DFT results

chalcopyrite AgAlSe₂ by r2SCAN → phonon thermal conductivity κ_ph in the direction where it is highest, from the Boltzmann equation with r2SCAN at 300 K 0.90 W/m·K
CaPbTe₂ (space group R-3m), temperature: 300 by r2SCAN → phonon thermal conductivity κ_ph in the direction where it is highest, from the Boltzmann equation with r2SCAN at 300 K 1.41 W/m·K, κ_L (avg., isotopically pure, 300 K, r2SCAN-BTE) 1.39 W/m·K, Γ_4ph/Γ_total of heat-carrying phonons at 300 K (r2SCAN, BTE) 15.5 %, MFP below which phonons contribute 50% of κ_lat at 300 K (r²SCAN, BTE) 15.5 nm, lattice thermal conductivity κ_a at 300 K from r2SCAN BTE calculations 1.37 W/m·K, b-axis κ_l at T = 300 K obtained by solving the BTE with the r²SCAN functional 1.37 W/m·K
OsAsP (space group P2/m) by r²SCAN+rVV10 → phonon thermal conductivity κ_ph in the direction where it is highest, from the Boltzmann equation with r2SCAN at 300 K 34.87 W/m·K
Ga5P3Se3 (space group Cc), temperature: 300, grain: 20 by r²SCAN+rVV10 → phonon thermal conductivity κ_ph in the direction where it is highest, from the Boltzmann equation with r2SCAN at 300 K 11.69 W/m·K, κ_L (avg., isotopically pure, 300 K, r2SCAN-BTE) 9.78 W/m·K, Γ_4ph/Γ_total of heat-carrying phonons at 300 K (r2SCAN, BTE) 11.7 %, MFP below which phonons contribute 50% of κ_lat at 300 K (r²SCAN, BTE) 206.3 nm, lattice thermal conductivity κ_a at 300 K from r2SCAN BTE calculations 11.69 W/m·K, b-axis κ_l at T = 300 K obtained by solving the BTE with the r²SCAN functional 5.84 W/m·K
In₂Mg₂S₄Se (space group P-3m1) by r²SCAN+rVV10 → phonon thermal conductivity κ_ph in the direction where it is highest, from the Boltzmann equation with r2SCAN at 300 K 9.02 W/m·K
O₂Zr (space group P4₂/nmc) by r2SCAN → phonon thermal conductivity κ_ph in the direction where it is highest, from the Boltzmann equation with r2SCAN at 300 K 5.49 W/m·K
Mg3ZnTe4 (space group I-42m), temperature: 300 by r2SCAN → phonon thermal conductivity κ_ph in the direction where it is highest, from the Boltzmann equation with r2SCAN at 300 K 12.12 W/m·K, κ_L (avg., isotopically pure, 300 K, r2SCAN-BTE) 12.49 W/m·K, Γ_4ph/Γ_total of heat-carrying phonons at 300 K (r2SCAN, BTE) 17.4 %, MFP below which phonons contribute 50% of κ_lat at 300 K (r²SCAN, BTE) 239.7 nm, lattice thermal conductivity κ_a at 300 K from r2SCAN BTE calculations 12.12 W/m·K, b-axis κ_l at T = 300 K obtained by solving the BTE with the r²SCAN functional 12.12 W/m·K
Ga₄GeSb₂Se (space group I-4), temperature: 300 by r2SCAN → phonon thermal conductivity κ_ph in the direction where it is highest, from the Boltzmann equation with r2SCAN at 300 K 10.47 W/m·K, κ_L (avg., isotopically pure, 300 K, r2SCAN-BTE) 10.22 W/m·K, Γ_4ph/Γ_total of heat-carrying phonons at 300 K (r2SCAN, BTE) 8.8 %, MFP below which phonons contribute 50% of κ_lat at 300 K (r²SCAN, BTE) 115.5 nm, lattice thermal conductivity κ_a at 300 K from r2SCAN BTE calculations 10.47 W/m·K, b-axis κ_l at T = 300 K obtained by solving the BTE with the r²SCAN functional 10.47 W/m·K
AgAlCd₂S₄ (space group I-42m) by r2SCAN → phonon thermal conductivity κ_ph in the direction where it is highest, from the Boltzmann equation with r2SCAN at 300 K 2.29 W/m·K
SrPrAl3O7 (space group Cmm2) by r2SCAN → phonon thermal conductivity κ_ph in the direction where it is highest, from the Boltzmann equation with r2SCAN at 300 K 3.51 W/m·K
NaAcS2 (space group R-3m), temperature: 300, grain: 20 by r2SCAN → phonon thermal conductivity κ_ph in the direction where it is highest, from the Boltzmann equation with r2SCAN at 300 K 2.46 W/m·K, κ_L (avg., isotopically pure, 300 K, r2SCAN-BTE) 2.02 W/m·K, Γ_4ph/Γ_total of heat-carrying phonons at 300 K (r2SCAN, BTE) 14.0 %, MFP below which phonons contribute 50% of κ_lat at 300 K (r²SCAN, BTE) 16.3 nm, lattice thermal conductivity κ_a at 300 K from r2SCAN BTE calculations 2.46 W/m·K, b-axis κ_l at T = 300 K obtained by solving the BTE with the r²SCAN functional 2.46 W/m·K
MgO₄Te (space group P2/c) by r2SCAN → phonon thermal conductivity κ_ph in the direction where it is highest, from the Boltzmann equation with r2SCAN at 300 K 16.94 W/m·K, r2SCAN gain in phonon thermal conductivity at 300 K with all elements monoisotopic 2.32 %
kyawthuite (BiO₄Sb) by r2SCAN → phonon thermal conductivity κ_ph in the direction where it is highest, from the Boltzmann equation with r2SCAN at 300 K 10.74 W/m·K
In₃N₂Y₇ (space group I4/mmm), temperature: 300 by r2SCAN (remark: without scattering by electrons; metallic, and in good metals electrons carry most of the heat; the lattice part leaves out scattering by electrons, so may be too high) → phonon thermal conductivity κ_ph in the direction where it is highest, from the Boltzmann equation with r2SCAN at 300 K 7.47 W/m·K, κ_L (avg., isotopically pure, 300 K, r2SCAN-BTE) 5.74 W/m·K, lattice thermal conductivity κ_a at 300 K from r2SCAN BTE calculations 7.47 W/m·K, b-axis κ_l at T = 300 K obtained by solving the BTE with the r²SCAN functional 7.47 W/m·K, lattice thermal conductivity along [001] at 300 K obtained by solving the BTE with r2SCAN force constants 2.26 W/m·K
ErAgO2 (space group R-3m) by r2SCAN → phonon thermal conductivity κ_ph in the direction where it is highest, from the Boltzmann equation with r2SCAN at 300 K 14.20 W/m·K, r2SCAN gain in phonon thermal conductivity at 300 K with all elements monoisotopic 0.98 %
Ga7AlSb8 (space group F-43m) by r2SCAN → phonon thermal conductivity κ_ph in the direction where it is highest, from the Boltzmann equation with r2SCAN at 300 K 35.86 W/m·K, r2SCAN gain in phonon thermal conductivity at 300 K with all elements monoisotopic 2.6 %
dolomite-type B₂CaO₆Sn by r2SCAN → phonon thermal conductivity κ_ph in the direction where it is highest, from the Boltzmann equation with r2SCAN at 300 K 12.94 W/m·K
Cu₂MgSSe₃Si (space group Cm) by r2SCAN → phonon thermal conductivity κ_ph in the direction where it is highest, from the Boltzmann equation with r2SCAN at 300 K 4.96 W/m·K, κ_L (avg., isotopically pure, 300 K, r2SCAN-BTE) 4.65 W/m·K, Γ_4ph/Γ_total of heat-carrying phonons at 300 K (r2SCAN, BTE) 12.9 %, MFP below which phonons contribute 50% of κ_lat at 300 K (r²SCAN, BTE) 148.6 nm, lattice thermal conductivity κ_a at 300 K from r2SCAN BTE calculations 4.94 W/m·K, b-axis κ_l at T = 300 K obtained by solving the BTE with the r²SCAN functional 4.46 W/m·K
chalcopyrite CuGaTe₂, temperature: 300 by r2SCAN → phonon thermal conductivity κ_ph in the direction where it is highest, from the Boltzmann equation with r2SCAN at 300 K 11.85 W/m·K, κ_L (avg., isotopically pure, 300 K, r2SCAN-BTE) 12.08 W/m·K, Γ_4ph/Γ_total of heat-carrying phonons at 300 K (r2SCAN, BTE) 14.8 %, MFP below which phonons contribute 50% of κ_lat at 300 K (r²SCAN, BTE) 175.2 nm, lattice thermal conductivity κ_a at 300 K from r2SCAN BTE calculations 11.83 W/m·K, b-axis κ_l at T = 300 K obtained by solving the BTE with the r²SCAN functional 11.83 W/m·K [expt.: thermal conductivity = 8 W/(m K) (polycrystal, 295 K, laser flash with Dulong-Petit heat capacity)]
Na2AuAs (space group Cmcm) by r2SCAN → phonon thermal conductivity κ_ph in the direction where it is highest, from the Boltzmann equation with r2SCAN at 300 K 1.46 W/m·K
Cd₃O₂S (space group Cc) by r2SCAN → phonon thermal conductivity κ_ph in the direction where it is highest, from the Boltzmann equation with r2SCAN at 300 K 4.04 W/m·K, κ_L (avg., isotopically pure, 300 K, r2SCAN-BTE) 3.82 W/m·K, Γ_4ph/Γ_total of heat-carrying phonons at 300 K (r2SCAN, BTE) 18.7 %, MFP below which phonons contribute 50% of κ_lat at 300 K (r²SCAN, BTE) 23.7 nm, lattice thermal conductivity κ_a at 300 K from r2SCAN BTE calculations 3.89 W/m·K, b-axis κ_l at T = 300 K obtained by solving the BTE with the r²SCAN functional 3.41 W/m·K
O₃SbTl (space group R-3) by r²SCAN+rVV10 → phonon thermal conductivity κ_ph in the direction where it is highest, from the Boltzmann equation with r2SCAN at 300 K 4.73 W/m·K
AlSSbZn (space group R3m) by r²SCAN+rVV10 → phonon thermal conductivity κ_ph in the direction where it is highest, from the Boltzmann equation with r2SCAN at 300 K 7.05 W/m·K
Al₂N₂O₃SiSr (space group P2₁2₁2₁) by r2SCAN → phonon thermal conductivity κ_ph in the direction where it is highest, from the Boltzmann equation with r2SCAN at 300 K 3.11 W/m·K
delafossite AgScO2 (space group R-3m) by r2SCAN → phonon thermal conductivity κ_ph in the direction where it is highest, from the Boltzmann equation with r2SCAN at 300 K 29.36 W/m·K
BaLaCuTe3 (space group Pnma) by r2SCAN → phonon thermal conductivity κ_ph in the direction where it is highest, from the Boltzmann equation with r2SCAN at 300 K 1.45 W/m·K
Hg₂S₃Zn (space group Cc), temperature: 300 by r2SCAN → phonon thermal conductivity κ_ph in the direction where it is highest, from the Boltzmann equation with r2SCAN at 300 K 0.76 W/m·K, κ_L (avg., isotopically pure, 300 K, r2SCAN-BTE) 0.59 W/m·K, Γ_4ph/Γ_total of heat-carrying phonons at 300 K (r2SCAN, BTE) 30.2 %, MFP below which phonons contribute 50% of κ_lat at 300 K (r²SCAN, BTE) 7.2 nm, lattice thermal conductivity κ_a at 300 K from r2SCAN BTE calculations 0.52 W/m·K, b-axis κ_l at T = 300 K obtained by solving the BTE with the r²SCAN functional 0.47 W/m·K
MgO₂Zn (space group P3m1) by r2SCAN → phonon thermal conductivity κ_ph in the direction where it is highest, from the Boltzmann equation with r2SCAN at 300 K 51.32 W/m·K, r2SCAN gain in phonon thermal conductivity at 300 K with all elements monoisotopic 8.95 %
BaO₇Te₂Zn (space group Ama2) by r2SCAN → phonon thermal conductivity κ_ph in the direction where it is highest, from the Boltzmann equation with r2SCAN at 300 K 4.56 W/m·K
normal spinel In₂MgS₄ by r²SCAN+rVV10 → phonon thermal conductivity κ_ph in the direction where it is highest, from the Boltzmann equation with r2SCAN at 300 K 7.02 W/m·K, κ_lat of a polycrystal with 50 nm grains normalised to the single-crystal value (vdW-corrected r2SCAN, T = 300 K) 35.9 %
AlAs₃Sr₃ (space group Cmce) by r²SCAN+rVV10 → phonon thermal conductivity κ_ph in the direction where it is highest, from the Boltzmann equation with r2SCAN at 300 K 2.09 W/m·K
chalcopyrite CuGaSe₂ by r2SCAN → phonon thermal conductivity κ_ph in the direction where it is highest, from the Boltzmann equation with r2SCAN at 300 K 8.83 W/m·K